Calculated properties

[PBEsol] alpha-yttrium disilicate (P-1): V/N = 11.8 Å^3/atom [expt.: volume 11.89 Å³/atom (diffraction)]
[vdW-DF] IrAlO4 (P-421m): electronic density of states near the Fermi level (within about 0.4 eV) = 0.362 states/eV per atom
[PBEsol] Al2 In3 P5 (R3m), biaxial ε_∥ = -2%, (11-20) plane: V/N = 22.8 Å^3/atom
[rev-vdW-DF2] Hf1 Se10 W4 (P-3m1): ΔH_f = -0.46 eV atom⁻¹
[PBEsol+D3(BJ)] Cu2 Ge1 S2 Te2 Zn1 (C2), biaxial ε_∥ = -1.2%, (001) plane: V/N = 21.4 Å^3/atom
[r2SCAN+D3(BJ)] HfMo2O8 (hafnium molybdate) (P-3m1): ΔH_f = -2.55 eV atom⁻¹
[RPA@r2SCAN] MnFe3N4 (Pmm2): energy difference ΔE with respect to the I-42m ordered configuration = 0.026 meV atom⁻¹
[HSE06] Cu1 Sr1 (P63/mmc): computed band gap = 0.00 eV
[r2SCAN+SOC] Au6 Lu1 Y1 (Pmm2), ε_[001] = +1.5%, uniaxial: V/N = 19.3 Å^3/atom
[r2SCAN] Ag2 Cu1 Ga3 Y3 (P-62m): ΔH_f = -0.52 eV atom⁻¹
[WC] Bi2 Hf1 O6 Pb1 (R3) (remark: doubtful: it includes the strain energy of another functional's geometry): ΔH_f = -1.85 eV atom⁻¹
[PET-OMat-S (machine-learned potential)] Cd6 Hg1 S7 (R3m) (remark: without LO-TO splitting): ω_max(Γ) = 281 cm-1
[r2SCAN+D3(BJ)] Sb4 Te3 (R-3m), ε_[0001] = -1.2%, uniaxial: strain energy per atom = 0.383 meV atom⁻¹, longitudinal stress in uniaxial tension (+) or compression (−) = -0.319 GPa
[AM05] Al1 O3 Si1 (P-31m), ε_[1-100] = +2%, uniaxial: computed band gap = 5.14 eV
[PBEsol] Au1 Ca2 Pt1 (Amm2), ε_[100] = +2.4%, uniaxial: V/N = 23.3 Å^3/atom
[HISS] Ga1 In1 La6 Mn2 S14 (P3), ferromagnetic: largest single-site spin moment (m_max) = 4.561 Bohr magnetons